Simulation summary

monoclinic BaS2 (barium sulfide) (C2/c, monoclinic)
functional: SevenNet-l3i5 (machine-learned potential)
K0: 27 GPa

cubic InN (indium nitride) (F-43m, cubic)
functional: rev-vdW-DF2
K0: 123 GPa
experimental value: InN (wurtzite, P63mc): bulk modulus = 126 GPa

LiBS2 (P3m1)
functional: LDA
K0: 68 GPa

rhombohedral ordered Sn0.5Ge0.5S (R-3m, rhombohedral)
functional: SevenNet-l3i5 (machine-learned potential)
K0: 59 GPa

trigonal ordered InP0.5Sb0.5 (P3m1, trigonal)
functional: PBE
K0: 45 GPa

monoclinic PtPd2RuSi4 (platinum palladium ruthenium silicide) (Pm, monoclinic)
functional: SevenNet-l3i5 (machine-learned potential)
K0: 171 GPa

Cu2HgSnSe4 (I-4)
functional: SevenNet-l3i5 (machine-learned potential)
K0: 53 GPa

cubic Sc3BBi (Pm-3m, cubic)
functional: r2SCAN+rVV10
remark: doubtful: differences from other cells or methods may come from unequal k-meshes, smearings or other settings
K0: 84 GPa

LiAgIn2S4 (I-4)
functional: PET-OMat-S (machine-learned potential)
K0: 43 GPa

Mn2Fe5Co (Amm2)
functional: PET-OMat-S (machine-learned potential)
K0: 164 GPa

orthorhombic LuTaO4 (lutetium tantalum oxide) (Cmmm, orthorhombic)
functional: PBEsol
K0: 195 GPa

CuAu-ordered In0.5Ga0.5Sb
functional: PBE
K0: 40 GPa

cubic LiBr (lithium bromide) (Fm-3m, cubic), in the LiCl lattice
functional: r2SCAN
K0: 69 GPa
experimental value: unstrained LiBr (NaCl structure, Fm-3m): bulk modulus = 23.8 GPa (298 K, adiabatic)

tetragonal SrCaSn2O6 (strontium calcium tin oxide) (P4/mmm, tetragonal)
functional: rigid-ion Morse (force field)
K0: 157 GPa

RuNiSi4 (R-3m)
functional: PET-OMat-S (machine-learned potential)
K0: 150 GPa

orthorhombic AlIn2GaAs2Bi2 (Pmm2, orthorhombic)
functional: LDA
K0: 52 GPa

trigonal ordered ZnTe0.5Se0.5 (P3m1, trigonal)
functional: MACE-MPA-0 (machine-learned potential)
K0: 48 GPa

SrFe2TiO6 (R3)
functional: MACE-MPA-0 (machine-learned potential)
K0: 154 GPa

monoclinic Ag3Cu3Sn2 intermetallic (Pm, monoclinic)
functional: PET-OMat-S (machine-learned potential)
K0: 83 GPa

rhombohedral TiSiC2 (R3m, rhombohedral)
functional: PET-OMAD-S (machine-learned potential)
K0: 180 GPa

rocksalt LaSb (Fm-3m, cubic)
functional: PBE
K0: 52 GPa
experimental value: bulk modulus = 71.5 GPa (powder, high-pressure X-ray diffraction)

NbCo3 (Pm-3m), on the lattice of NbIr3
functional: PET-OMat-S (machine-learned potential)
K0: 64 GPa

CdZnMn4O8 (F222)
functional: MACE-MPA-0 (machine-learned potential)
remark: doubtful
K0: 125 GPa

trigonal LiMgAlF6 (lithium magnesium aluminum fluoride) (P312, trigonal)
functional: PBEsol
K0: 91 GPa

cubic BiLi3
functional: PBEsol
K0: 30 GPa

orthorhombic ordered In0.75Al0.25Sb (Pmm2, orthorhombic)
functional: PET-OMAD-S+D3(BJ) (machine-learned potential)
K0: 49 GPa

hexagonal Ir3Pd3GeSi2 (P-6, hexagonal)
functional: MACE-MPA-0 (machine-learned potential)
K0: 216 GPa

trigonal YLaAl2O6 (yttrium lanthanum aluminum oxide) (P-3m1, trigonal)
functional: SevenNet-l3i5 (machine-learned potential)
K0: 155 GPa

cubic NaBi3 intermetallic (Pm-3m, cubic)
functional: PBE
K0: 41 GPa

tetragonal CuPdSn intermetallic (I4/mmm, tetragonal)
functional: PBE
K0: 111 GPa

tetragonal Cd2ZnSe3 (cadmium zinc selenide) (I-4m2, tetragonal)
functional: r2SCAN
K0: 56 GPa

SnGe4S5 (Cm)
functional: MACE-MPA-0 (machine-learned potential)
K0: 38 GPa